Computed values

Within revPBE, Li4Au2CdSn (R3m) is found to have a volume per atom of 18.0 Å³/atom. Within PBEsol+D3(BJ), Zn2Cd4SeTe5 (Pmm2) is found to have a volume per atom of 29.7 Å³/atom. Within LDA, TaP (I41md) is found to have a volume per atom of 15.2 Å³/atom. Ag3Pt (Pm-3m) (+1.5% biaxial strain in the (001) plane) was studied in EAM (force field), where its volume per atom equals 16.1 Å³/atom. Within PBEsol, GeSi7 (Amm2) is found to have a volume per atom of 20.4 Å³/atom. AgCu5Al2 (R-3m) was studied in EAM (force field), where its volume per atom equals 13.8 Å³/atom. Within PBE, Pb2GeSi (R3m) is found to have a volume per atom of 29.2 Å³/atom. Si5C (I-4m2) was studied in PET-MAD-S 1.6 (machine-learned potential), where its volume per atom equals 16.4 Å³/atom. Within MACE-MPA-0 (machine-learned potential), InAl5 (P2/m) is found to have a volume per atom of 18.1 Å³/atom. Within PET-OMAD-S (machine-learned potential), A15 Cr3Ir (-1.6% uniaxial strain along [110]) is found to have a volume per atom of 12.0 Å³/atom. As measured, unstrained Cr3Ir (Pm-3n) has a volume of 12.85 Å³/atom (diffraction). BaIrAgIn2 (I4mm) (+1% uniaxial strain along [110]) was studied in PBEsol, where its volume per atom equals 24.5 Å³/atom. Sc2InGaN4 (P3m1) (P3m1 order with 20% unlike pairs) was studied in PBE, where its volume per atom equals 14.3 Å³/atom. WSSe (P3m1) (+1.6% biaxial strain in the (0001) plane) was studied in GFN1-xTB (tight binding), where its volume per atom equals 18.3 Å³/atom. Within PET-OMAD-S (machine-learned potential), cubic BaZrO3 (Pm-3m) (-1.6% biaxial strain in the (110) plane) is found to have a volume per atom of 14.3 Å³/atom. As measured, unstrained BaZrO3 (Pm-3m) has a volume of 14.73 Å³/atom (diffraction). Within PBE+D3(BJ), AlB5P6 (Amm2) is found to have a volume per atom of 16.3 Å³/atom. Within PBEsol, HfZrO4 (P-4m2) is found to have a volume per atom of 11.0 Å³/atom. IrNi3Ge2Si2 (Pm) was studied in PBE, where its volume per atom equals 13.6 Å³/atom. Within SevenNet-l3i5 (machine-learned potential), LiBO2 (P21/c) (-2.25% uniaxial strain along [001]) (remark: doubtful: it relaxed to a cell whose proportions differ from the given one's by over 8%) is found to have a volume per atom of 9.8 Å³/atom. As measured, unstrained LiBO2 (P21/c) has a volume of 9.26 Å³/atom (diffraction). Mg3F2Br4 (I4/mmm) (+1.2% biaxial strain in the (001) plane) was studied in RPBE, where its volume per atom equals 28.2 Å³/atom. Ta2Nb3N5 (R-3m) was studied in PBE, where its volume per atom equals 10.8 Å³/atom. Within SevenNet-l3i5 (machine-learned potential), AuCu3Sn4 (P2/m) (+3% uniaxial strain along [100]) is found to have a volume per atom of 20.6 Å³/atom. Cd2SeTe (R3m) (-1.5% biaxial strain in the (0001) plane) was studied in PBEsol, where its volume per atom equals 30.6 Å³/atom. GaAlSb2 (R3m) (-2.4% biaxial strain in the (0001) plane) was studied in PBEsol, where its volume per atom equals 28.0 Å³/atom. Sc5GaN6 (C2/m) was studied in MACE-MPA-0 (machine-learned potential), where its volume per atom equals 11.2 Å³/atom.